Calculated properties

HSE06 hybrid DFT gives monoclinic CaCrLaO6Ti (Pc) a calculated smallest direct gap of 3.85 eV.
In experiments on Pb3O4 (P42/mbc), the band gap is 2.1 eV (diffuse reflectance spectroscopy) and the density is 9.1 g/cm³ (minium, given as specific gravity). HSE06 hybrid DFT predicts that tetragonal Pb3O4 (red lead) (P42/mbc) has a calculated smallest direct gap of 2.23 eV, a calculated E_g^SOC of 2.11 eV, a calculated density of 8.61 g/cc and an energy relative to the most stable decomposition products of -41 meV/atom.
Experimentally, Lu2O2S (P-3m1) has an optical gap of 4.48 eV (at an unstated temperature, by diffuse reflectance, on a powder). HSE06 hybrid DFT predicts that trigonal Lu2O2S (lutetium oxysulfide) (P-3m1) has a calculated smallest direct gap of 4.29 eV.
r²SCAN+rVV10 gives tetragonal CdMg2Se4Zn (I-42m) a calculated smallest direct gap of 2.22 eV.
r²SCANh predicts that trigonal AlH6LiRb2 (P-3m1) has a calculated smallest direct gap of 3.82 eV, a calculated E_g^SOC of 3.67 eV, a calculated density of 2.41 g/cc and an energy relative to the most stable decomposition products of -19 meV/atom.
HSE06 hybrid DFT gives tetragonal Ag2BeSnTe4 (I-42m) a calculated smallest direct gap of 0.31 eV and a calculated E_g^SOC of 0.06 eV.
HSE06 hybrid DFT gives tetragonal zircon bismuth vanadate (I41/amd) a calculated smallest direct gap of 3.67 eV.
Experimentally, Cu2MgSnS4 (I-42m) has a band gap of 1.6 eV. HSE06 hybrid DFT predicts that tetragonal Cu2MgSnS4 (copper magnesium tin sulfide) (I-42m) has a calculated smallest direct gap of 1.58 eV, a calculated E_g^SOC of 1.57 eV, a calculated density of 3.95 g/cc and an energy relative to the most stable decomposition products of -10 meV/atom.
HSE06 hybrid DFT gives monoclinic Ag2P3 (C2/m) a calculated smallest direct gap of 1.56 eV.
r2SCAN meta-GGA gives monoclinic Ca3MoO6 (P21/c) a calculated smallest direct gap of 3.01 eV.
HSE06 hybrid DFT predicts that monoclinic BLaO6W (P21) has a calculated smallest direct gap of 5.79 eV.
r2SCAN meta-GGA predicts that ZrMoO4 (P2/c) has a calculated smallest direct gap of 0.45 eV.
Experiment gives GaSe (R3m) a band gap of 2.0 eV and a band gap of 2.1 eV (Photoluminescence). Experiment gives GaSe (phase not stated) a density of 5.03 g/cm³ (298 K). HSE06+D3 predicts that 3R-gallium selenide has a calculated smallest direct gap of 1.81 eV, a calculated E_g^SOC of 1.71 eV, a calculated density of 5.21 g/cc and an energy relative to the most stable decomposition products of -85 meV/atom.
HSE06 hybrid DFT predicts that Tb2SiO5 (P21/c) (remark: 4f levels left out) has a calculated smallest direct gap of 6.64 eV.
HSE06 hybrid DFT predicts that triclinic CaGe2O5 has a calculated smallest direct gap of 4.66 eV.
HSE06 hybrid DFT predicts that tetragonal AlO6Ta2 (P42/mnm) has a calculated smallest direct gap of 1.54 eV.